Simulation summary

Calculations on Si24O48(O2) [P4/mmm] with r2SCAN (remark: the magnetic order is undecided) yield a net moment of 0.01 μB/atom.

With r2SCAN, we obtain for BeB2N2 [P3m1] a net moment of 0.00 μB/atom.

Calculations on Cu8Cd15ZnIn7BS32 [P1] with r²SCANh yield a net moment of 0.00 μB/atom.

Calculations on Ac3AuSiSe7 [P63] with r²SCAN+rVV10 yield a net moment of 0.00 μB/atom.

Calculations on TiW3 [Immm] with r2SCAN yield a net moment of 0.00 μB/atom.

Calculations on KPtGa4Ge2 [R-3m] with r²SCAN+rVV10 yield a net moment of 0.00 μB/atom.

Calculations on RbSiTe2 [Fmm2] with r2SCAN yield a net moment of 0.00 μB/atom.

With r2SCAN, we obtain for Ta5V16S40 [P2/m] a net moment of 0.31 μB/atom.

With r²SCAN+rVV10, we obtain for Y4ZrN4F2 [P-3m1] a net moment of 0.00 μB/atom.

Calculations on CsScTe2 [P6_3/mmc] with r²SCAN+rVV10 yield a net moment of 0.00 μB/atom.

When Rh2CoSb (I4/mmm) is measured, the saturation moment per atom is 0.65 μB (tetragonal D0_22 Heusler, single crystal, 2 K, magnetometry). Calculations on tetragonal Heusler Rh2CoSb with r2SCAN yield a net moment of 0.55 μB/atom.

Calculations on Y17Zr20N40 [R3m] with PBEsol yield a net moment of 0.00 μB/atom.

With HSE06, we obtain for LuPaO4 [P42/mmc] a net moment of 0.00 μB/atom.

Calculations on Hf7C6O2 [P-3m1] with r2SCAN yield a net moment of 0.00 μB/atom.

Calculations on Ca7WO7 [P4/nmm] with r2SCAN yield a net moment of 0.00 μB/atom.

Calculations on K2Zn2Ga7P9 [Imm2] with r²SCAN+rVV10 yield a net moment of 0.00 μB/atom.